At the r²SCAN level, NbTcO$_4$ [No. 109] shows a volume of 11.3 Å³/atom.
At the r²SCAN level, Sc$_2$Co$_3$Pt [No. 166] shows a volume of 14.7 Å³/atom.
According to r²SCAN, CoNi2Sn4 [R-3m] has a volume of 18.4 Å³/atom.
At the r²SCAN level, Ti$_6$Ni$_5$Pd [No. 12] shows a volume of 13.8 Å³/atom.
According to r²SCAN, CaAu$_3$Al$_3$ [No. 11] has a volume of 19.2 Å³/atom.
At the r²SCAN level, MnFe$_2$ [No. 63] shows a volume of 12.8 Å³/atom.
According to r²SCAN, K$_2$Hg(SO$_4$)$_2$ [No. 166] has a volume of 13.2 Å³/atom.
At the r²SCAN level, La$_2$Ni$_3$AgSn$_4$ [No. 115] shows a volume of 21.2 Å³/atom.
According to r²SCAN, La$_2$Mg$_{17}$ [No. 194] has a volume of 24.7 Å³/atom. Experimentally, it has a volume of 25.05 Å³/atom (diffraction).
According to r²SCAN, La2Rh3Ir [R-3m] has a volume of 18.8 Å³/atom.
According to r²SCAN, Zr$_6$AsCl$_{15}$ [No. 229] has a volume of 24.6 Å³/atom.
According to r²SCAN, Zn2As2O7 [C2/c] has a volume of 12.2 Å³/atom. As measured, it has a volume of 12.13 Å³/atom (240 K, diffraction).
According to r2SCAN+rVV10, Tl2UPuS4 [P2/m] has a volume of 26.9 Å³/atom.
At the r²SCAN level, TaAu$_4$Zn$_5$ [No. 123] shows a volume of 15.7 Å³/atom.
According to r²SCAN, YNb$_2$O$_5$N [No. 1] has a volume of 12.3 Å³/atom.
At the r²SCAN level, Zr$_4$GeP [No. 124] shows a volume of 19.2 Å³/atom.
At the r2SCAN+rVV10 level, C$_6$H$_8$ClNO$_2$ [No. 14] shows a volume of 9.6 Å³/atom. As measured, it has a volume of 10.25 Å³/atom (291 K, diffraction).
At the r2SCAN+rVV10 level, NiPdSb$_6$ [No. 12] shows a volume of 25.2 Å³/atom.
At the r²SCAN level, Hf5Mn4Al [P4/mmm] shows a volume of 16.9 Å³/atom.
At the r²SCAN level, La4GaSnO [Cmcm] shows a volume of 29.0 Å³/atom.
At the r²SCAN level, RbHg2ZnF8 [P-1] shows a volume of 16.2 Å³/atom.
At the r²SCAN level, BaF7Nb [#205] shows a volume of 13.5 Å³/atom.
According to r2SCAN+rVV10, Ag$_2$BiGeS$_4$ [No. 31] has a volume of 23.2 Å³/atom.
At the r²SCAN level, Sc3TiPt4 [I4/mmm] shows a volume of 17.3 Å³/atom.